Simulation summary

Compound & Space group & Case & Theory & Remark & Result & measured \\
\hline
C$_6$Si$_5$Sn & C2 & +0.8% (100) biaxial strain & PBEsol & - & volume per atom 11.3 Å3/atom & - \\
Ni16Cd6Ge7 & Fm-3m & - & PBE & - & largest on-site spin moment 0.000 Bohr magnetons & - \\
Mn2Sb & P4/nmm & spins alternating (100) planes & PBE & - & magnetic moment 0.00 μB per atom & Mn2Sb (Cu2Sb (C38) type, P4/nmm): saturation moment per atom 0.624 μB (extrapolated to 0 K, magnetization) \\
intermetallic Ti$_6$InPb & P$\bar{6}$m2 & -2% (11$\bar{2}$0) biaxial strain & LDA & - & a-axis lattice constant 5.741 angstrom; c 4.599 angstrom; ρ$_{calc}$ 7.543 g/cm³; average nearest-neighbor distance ⟨d$_{NN}$⟩ 2.792 angstrom; minimum distance from In to its nearest neighbors 2.847 angstrom; distance from indium to the furthest atom in its first coordination sphere 2.970 angstrom & - \\
Ga2AlAs3 & I-4m2 & - & SevenNet-l3i5 (machine-learned potential) & - & Voigt–Reuss–Hill shear modulus 29.51 GPa; Hill Young's modulus E$_H$ 76.34 GPa; c$_{11}$ 105.8 GPa; c$_{12}$ 31.08 GPa; c$_{13}$ 47.97 GPa; c$_{33}$ 88.66 GPa & - \\
zinc-blende GaN & F-43m & +3% biaxial strain in the (001) plane & Stillinger-Weber (force field) & - & strain energy 20.21 meV/atom; average of the two in-plane principal stresses (tension taken as positive) 9.151 GPa & - \\
6H-SiC & P63mc & started as P63mc (form 2) & HSE06+D3(BJ) & - & calculated direct gap E$_g$,dir 4.179 eV & SiC (cubic, F-43m): smallest direct gap 6.0 eV (300 K) \\
Al$_3$AsPSb & P3m1 & at 8 gigapascals & r2SCAN & - & calculated direct gap E$_g$,dir 1.322 eV & - \\
Ge$_5$Si & P3m1 & - & PET-OMat-S (machine-learned potential) & - & volume per atom 23.2 Å3/atom & - \\
Ag3In3GaSb & Pm & - & r2SCAN & - & ρ$_{calc}$ 7.771 g/cm³; average nearest-neighbor distance ⟨d$_{NN}$⟩ 2.795 angstrom; a-axis lattice constant 5.676 angstrom; cell length b 4.391 angstrom; c 7.371 angstrom; conventional-cell β 91.36 deg & - \\
h-boron nitride & P6$_3$/mmc & - & rVV10 & - & formation enthalpy -1.34 eV per atom & formation enthalpy -254.4 kJ/mol (hexagonal, 298 K) \\
intermetallic W$_2$Re & Fmmm & +2% (001) biaxial strain & LDA & - & average DOS within approximately ±0.2 eV of the Fermi level 0.796 states/eV per atom; average Fermi velocity 6.502 10⁵ m/s & - \\
niobium platinum telluride NbPtTe$_4$ & P2/m & at 1.5 gigapascals & LDA & - & calculated VBM–CBM gap 0.00 eV & - \\
NbTaC2 & P4/mmm & - & PBE & without LO-TO splitting & highest phonon wavenumber at q = 0 (without LO–TO splitting) 596 cm⁻¹ & - \\
tantalum niobium cobalt carbide TaNb$_5$Co$_{10}$C$_4$ & P4/m & - & PBE & - & volume per atom 11.6 Å3/atom & - \\
GeN$_8$Si$_4$Ti & I$\bar{4}$ & - & GFN1-xTB (tight binding) & - & volume per atom 10.7 Å3/atom & - \\
GeS$_4$Sb$_2$ & R$\bar{3}$m & -0.5% (0001) biaxial strain & r2SCAN+rVV10 & - & average DOS within approximately ±0.2 eV of the Fermi level 0.341 states/eV per atom; strain energy 0.495 meV/atom; average of the two in-plane principal stresses (tension taken as positive) -0.766 GPa & - \\
BeGeAs2 & R3m & - & rSCAN & - & average DOS within approximately ±0.2 eV of the Fermi level 0.025 states/eV per atom & - \\
BaO$_6$SnSrZr & P4$_2$/mmc & - & PBEsol & doubtful & orientationally averaged effective hole mass (harmonic average) 1.188 m₀ & - \\
GeNi$_4$Si$_3$ & Pm & - & LDA & - & formation enthalpy -0.55 eV per atom & - \\
Mo$_4$S$_3$Se$_5$ & Cm & - & GFN1-xTB (tight binding) & - & volume per atom 19.2 Å3/atom & - \\
cubic Laves phase Al$_2$Lu & - & - & revPBE & - & calculated VBM–CBM gap 0.00 eV & band gap 0 eV (a metal, no gap) \\
intermetallic La$_2$Pd$_2$Bi & P4/mbm & - & PBE+SOC & - & average DOS within approximately ±0.2 eV of the Fermi level 0.659 states/eV per atom & - \\
FeCoPt & Imm2 & -1% uniaxial strain along [010] & PBEsol & - & average DOS within approximately ±0.2 eV of the Fermi level 1.119 states/eV per atom; average Fermi velocity 2.706 10⁵ m/s; spin polarisation near the Fermi level -61.55 %; largest on-site spin moment 2.702 Bohr magnetons; strain energy 0.395 meV/atom; uniaxial stress (tension positive) -1.053 GPa & - \\
AlGaSSe & P3m1 & - & PBEsol & - & conduction-band effective mass 0.52 m₀ & - \\
gallium aluminum antimonide Ga$_3$AlSb$_4$ & P3m1 & +2.25% [1$\bar{1}$00]/[11$\bar{2}$0] shear strain & PBE & - & strain energy 1.180 meV/atom; stress in shear 0.611 GPa & - \\
SiS2 & C2 & - & PBE & - & conduction-band effective mass 0.60 m₀ & - \\
In$_2$SSe & P$\bar{3}$m1 & P3m1 ordered phase, 0% dissimilar pairs & PET-OMat-S+D3(BJ) (machine-learned potential) & - & volume per atom 27.9 Å3/atom & - \\
intermetallic Zr$_3$Sn & Fm$\bar{3}$m & uniaxial strain ∥ [111]: +4.5% & r2SCAN & - & average DOS within approximately ±0.2 eV of the Fermi level 1.506 states/eV per atom; average Fermi velocity 2.145 10⁵ m/s; strain energy 16.65 meV/atom; uniaxial stress (tension positive) 5.325 GPa & - \\
galena (lead monosulfide) & - & starting from the Pmmn structure & PBEsol & - & ρ$_{calc}$ 7.727 g/cm³; average nearest-neighbor distance ⟨d$_{NN}$⟩ 2.951 angstrom; a-axis lattice constant 5.903 angstrom; min. NN distance for Pb 2.951 angstrom & density 7500 kg/m³ (cubic, 299 K), a = 5.94 Å (300 K) \\
2H-tungsten(IV) selenide & - & - & LDA & - & volume per atom 19.6 Å3/atom & volume 20.15 Å³/atom (diffraction) \\
B$_4$C$_4$CuLi$_3$ & P2/m & - & PBE & - & a-axis lattice constant 4.769 angstrom; cell length b 2.765 angstrom; c 7.465 angstrom; ρ$_{calc}$ 3.016 g/cm³; average nearest-neighbor distance ⟨d$_{NN}$⟩ 1.802 angstrom; conventional-cell β 100.7 deg & - \\